| formula | symmetry | system | theory | remark | volume per atom [Å^3/atom] | expt. |
|---|---|---|---|---|---|---|
| La2YSc3O9 | P-3m1 | - | MACE-MPA-0 (machine-learned potential) | - | 13.5 | - |
| Nb₂CoO₆ | P4₂/mnm, No. 136 | - | PBEsol | - | 11.2 | Nb2CoO6 (Pbcn): volume = 11.32 Å³/atom (diffraction) |
| HfN | P63/mmc | - | PBEsol | doubtful | 11.4 | HfN (Fm-3m): volume = 11.53 Å³/atom (diffraction) |
| AlIn₃P₂As₂ | Pmm2, No. 25 | - | PET-OMAD-S (machine-learned potential) | - | 25.4 | - |
| Al₅PAs₄ | I4̄, No. 82 | -4.5% biaxial strain in the (001) plane | PBE | - | 21.9 | - |
| TiMo2ReS8 | Pmm2 | -1% biaxial strain in the (010) plane | PBE+D3(BJ) | - | 16.8 | - |
| akimotoite (MgSiO₃) | - | - | PBEsol | - | 8.8 | volume = 8.75 Å³/atom (diffraction) |
| ZrSiC₂ | P6₃mc, No. 186 | -0.75% biaxial strain in the (0001) plane | PBE | - | 13.3 | - |
| Fe4GeSi3 | R3 | -2% biaxial strain in the (0001) plane | MACE-MPA-0 (machine-learned potential) | - | 10.9 | - |
| rocksalt RbBr | Fm3̄m, No. 225 | - | SevenNet-0+D3(BJ) (machine-learned potential) | - | 40.8 | volume = 40.65 Å³/atom (diffraction) |
| Sn₂STe | P4/mmm, No. 123 | - | PBE | - | 29.3 | - |
| HgCdSe₂ | P3m1, No. 156 | - | PW91 | - | 29.6 | - |
| NbWV2O8 | Cmm2 | +2.4% biaxial strain in the (100) plane | PBEsol | - | 10.9 | - |
| HfPtS4 | P2/m | +1% biaxial strain in the (100) plane | PET-MAD-S 1.6+D3(BJ) (machine-learned potential) | - | 20.7 | - |
| AlNbTiC | P6₃mc, No. 186 | - | PBEsol | - | 13.9 | - |
| B2 AlRh | - | - | MS2 | - | 13.1 | - |
| Zr₃HfBa₄O₁₂ | Im3̄m, No. 229 | +1% biaxial strain in the (001) plane | PET-OMAD-S (machine-learned potential) | - | 14.8 | - |
| nickeline (NiAs) | P6₃/mmc, No. 194 | - | PET-OMat-S (machine-learned potential) | - | 14.4 | volume = 14.07 Å³/atom (diffraction) |
| ZrSi₂N₄ | Pm, No. 6 | -3.6% uniaxial strain along [010] | PBE | - | 12.1 | - |
| Zn₂SSe | P3m1, No. 156 | +1.5% biaxial strain in the (0001) plane | PBE | - | 22.4 | - |
| Al₃WN₂ | Imm2, No. 44 | - | PBEsol | - | 11.4 | - |
| Al₂GaInN₄ | P3m1, No. 156 | - | PBE | - | 12.2 | - |
| SiSn | P-3m1 | - | LDA | - | 26.2 | - |
| Ti₄HfSe₁₀ | P3̄m1, No. 164 | +1.5% uniaxial strain along [1-100] | PBE+D3(BJ) | - | 21.4 | - |